Ba2InAlO5 (P63/mmc): calculated and measured properties

Volume. Calculations give 16.28 Å³/atom with HSE06 and 16.33 Å³/atom with r2SCAN. Measurements give 15.78 Å³/atom (diffraction).